{"compound": "RhPt2Ni", "space_group": "P3m1", "method": "PET-OMat-S (machine-learned potential)", "atomic volume [Å³/atom]": 14}
{"compound": "MgCd3Zn3Se7", "space_group": "R3m", "system": "+3% biaxial strain in the (0001) plane", "method": "DFT-PBEsol", "atomic volume [Å³/atom]": 26}
{"compound": "tetragonal perovskite SRO", "space_group": "I4/mcm, no. 140", "measured": "SrRuO3 (Pnma): volume 12.08 Å³/atom (diffraction)", "method": "DFT-PBE", "atomic volume [Å³/atom]": 12}
{"compound": "PtSn2", "space_group": "P31m, no. 157", "measured": "PtSn2 (Fm-3m): volume 22.19 Å³/atom (diffraction)", "method": "DFT (LDA)", "atomic volume [Å³/atom]": 22}
{"compound": "Ba3Ti2ZrO9", "space_group": "Cmmm, no. 65", "system": "biaxial ε∥ = -0.8%, (001) plane", "method": "DFT-r2SCAN", "atomic volume [Å³/atom]": 13}
{"compound": "SnGeO2S2", "space_group": "Cmmm, no. 65", "system": "4 GPa", "method": "DFT-PBE", "atomic volume [Å³/atom]": 15}
{"compound": "rutile TiO2", "space_group": "P42/mnm", "measured": "volume 10.41 Å³/atom (diffraction)", "method": "Buckingham (force field)", "atomic volume [Å³/atom]": 10}
{"compound": "m-hafnium oxide", "system": "biaxial ε∥ = -1.5%, (001) plane", "measured": "unstrained HfO2 (P21/c): volume 11.53 Å³/atom (diffraction)", "method": "MACE-MPA-0 (machine-learned potential)", "atomic volume [Å³/atom]": 12}
{"compound": "LaZn3C2", "space_group": "P6/mmm, no. 191", "method": "DFT-PBE", "atomic volume [Å³/atom]": 14}
{"compound": "AuAlSn2O6", "space_group": "Pmm2, no. 25", "system": "5 GPa", "method": "MACE-MPA-0 (machine-learned potential)", "atomic volume [Å³/atom]": 13}
{"compound": "Sn3Si5C4Ge4", "space_group": "P3m1", "system": "at 7.5 GPa", "method": "PET-OMAD-S (machine-learned potential)", "atomic volume [Å³/atom]": 16}
{"compound": "MnVO4", "space_group": "Cmmm, no. 65", "system": "biaxial ε∥ = -1%, (001) plane", "method": "DFT-PBE", "atomic volume [Å³/atom]": 10}
{"compound": "MgCuW2O8", "space_group": "P2, no. 3", "method": "DFT-PBE", "atomic volume [Å³/atom]": 11}
{"compound": "Ti4Ta2CN", "space_group": "P-3m1", "method": "DFT (LDA)", "atomic volume [Å³/atom]": 13}
{"compound": "molybdenum (Mo)", "space_group": "Im-3m, no. 229", "system": "3 GPa", "measured": "Mo (Im-3m) at ambient pressure: volume 15.59 Å³/atom (diffraction)", "method": "DFT-PBEsol", "atomic volume [Å³/atom]": 15}
{"compound": "Mg3Ag4In", "space_group": "R-3m, no. 166", "system": "biaxial ε∥ = -0.5%, (0001) plane", "method": "DFT-r2SCAN", "atomic volume [Å³/atom]": 18}
{"compound": "zinc-blende gallium nitride", "space_group": "F-43m, no. 216", "measured": "GaN (P63mc): volume 11.52 Å³/atom (diffraction)", "method": "LAK", "atomic volume [Å³/atom]": 12}
{"compound": "MnCoNi2", "space_group": "Pmmm", "system": "-1% uniaxial strain along [100]", "method": "SevenNet-0 (machine-learned potential)", "atomic volume [Å³/atom]": 11}
{"compound": "Sc2InN3", "space_group": "P-3m1, no. 164", "method": "DFT-PBEsol", "atomic volume [Å³/atom]": 12}
{"compound": "Tl-1201 (Ba2CuTlO5)", "measured": "volume 15.71 Å³/atom (diffraction)", "method": "MACE-MPA-0 (machine-learned potential)", "atomic volume [Å³/atom]": 16}
{"compound": "altaite (lead telluride)", "system": "uniaxial strain ε = +1.5% along [001]", "measured": "unstrained PbTe (Fm-3m): volume 33.61 Å³/atom (298 K, diffraction)", "method": "DFT-PBE", "atomic volume [Å³/atom]": 36}
{"compound": "fcc platinum", "system": "6 GPa", "measured": "Pt (Fm-3m) at ambient pressure: volume 15.08 Å³/atom (diffraction)", "method": "DFT-PBE", "atomic volume [Å³/atom]": 15}
{"compound": "Pb2AlSbO6", "space_group": "P4/mmm", "method": "AM05", "atomic volume [Å³/atom]": 12}
{"compound": "PbSnTe2", "space_group": "P4/mmm, no. 123", "system": "uniaxial strain ε = +2.4% along [001]", "method": "r2SCAN+SOC", "atomic volume [Å³/atom]": 34}
{"compound": "ScInO3", "space_group": "P63/mmc, no. 194", "method": "DFT-PBE", "atomic volume [Å³/atom]": 13}
{"compound": "LaAgSTe", "space_group": "P21/c, no. 14", "method": "MACE-MPA-0 (machine-learned potential)", "atomic volume [Å³/atom]": 26}
{"compound": "InAl2N3", "space_group": "Cm, no. 8", "method": "MACE-MPA-0 (machine-learned potential)", "atomic volume [Å³/atom]": 12}
{"compound": "2H-zinc sulfide", "system": "input structure: wurtzite (B4)", "measured": "volume 19.81 Å³/atom (diffraction)", "method": "DFT-PBEsol", "atomic volume [Å³/atom]": 19}
{"compound": "In2PAs", "space_group": "Cm, no. 8", "system": "biaxial ε∥ = +1.6%, (001) plane", "method": "DFT (LDA)", "atomic volume [Å³/atom]": 27}
{"compound": "B2 FeCo", "space_group": "Pm-3m", "measured": "volume 11.66 Å³/atom (diffraction)", "method": "SCAN", "atomic volume [Å³/atom]": 11}
{"compound": "Fe3AlB", "space_group": "Pm-3m, no. 221", "method": "PET-OMat-S (machine-learned potential)", "atomic volume [Å³/atom]": 11}
{"compound": "ZrTi2N3", "space_group": "P-3m1, no. 164", "method": "DFT-PBEsol", "atomic volume [Å³/atom]": 10}